| Compound | Symmetry | Method | λ | experiment |
|---|---|---|---|---|
| hexagonal Y₃Ge₅ | P-62c | linear response in r²SCAN | 0.30 | - |
| Cu4 Ni2 P6 Sr3 | Immm | linear response in r²SCAN | 0.35 | - |
| Cu4 Ga4 Zr3 | Immm | linear response in r²SCAN | 0.28 | - |
| Sc5Ti3N8 | R-3m | linear response in r²SCAN | 0.38 | - |
| In1 N2 Y3 | P6₃/mmc | linear response in r²SCAN | 0.57 | - |
| F1 La4 N3 | Cmmm | linear response in r²SCAN | 0.49 | - |
| Al2 C3 Zr5 | R-3m | linear response in r²SCAN | 0.35 | - |
| La2Au3In5 | Cmc21 | linear response in r²SCAN | 0.59 | - |
| Ga3 Nd1 Zn1 | I4mm | linear response in r²SCAN | 0.33 | - |
| Co7 Si6 Ti4 | Im-3m | linear response in r²SCAN | 0.32 | - |
| N3 Sc3 Zr1 | I-43m | linear response in r²SCAN | 0.28 | - |
| Mg2 N2 Zr1 | P-3m1 | linear response in r²SCAN | 0.34 | - |
| Cd1 In7 K2 | P-4m2 | linear response in r²SCAN | 0.49 | - |
| Be1 C2 Nb4 | Cmcm | linear response in r²SCAN | 0.35 | - |
| Ni₃In₂S₂ shandite | - | linear response in PBEsol | 0.26 | - |
| FeB-type zirconium monogermanide | - | linear response in r²SCAN | 0.13 | - |
| Ca3 Ga4 | Immm | linear response in r²SCAN | 0.43 | - |
| Mg1 Pd2 Sb1 | Fm-3m | linear response in r²SCAN | 0.80 | electron–phonon coupling constant = 0.56 (full Heusler (MnCu2Al type), ceramic, by McMillan's formula, heat capacity with inverted McMillan formula) |
| N5 Sc4 Ti1 | I4/mmm | linear response in r²SCAN | 0.40 | - |
| Mg2TiIn4 | I4/mmm | linear response in r²SCAN | 0.28 | - |
| B4 C4 Nb7 | Immm | linear response in r²SCAN | 0.40 | - |
| Al2 Cu1 Li5 | Pbam | linear response in r²SCAN | 0.49 | - |
| Hf2 N2 Ti1 | C2/m | linear response in r²SCAN | 0.43 | - |
| Mo2 Si1 | I4/mcm | linear response in PBEsol | 0.65 | - |
| Ho1 Pd1 Zn1 | P-62m | linear response in r²SCAN | 0.67 | - |
| Ga1 Pt1 Sm1 | Pnma | linear response in r²SCAN | 0.58 | - |
| Nb1 Si3 Th1 | P6₃/mmc | linear response in r²SCAN | 0.25 | - |
| As3 Ca2 Pd4 | I-4m2 | linear response in PBEsol | 0.72 | - |
| V8Ru | I4/mmm | linear response in r²SCAN | 0.91 | - |
| Ca2 In1 N1 | Cmcm | linear response in r²SCAN | 0.87 | - |
| C2 Nb2 V1 | C2/m | linear response in r²SCAN | 0.37 | - |
| Tm3Cu4Ge4 | Immm | linear response in r²SCAN | 0.17 | - |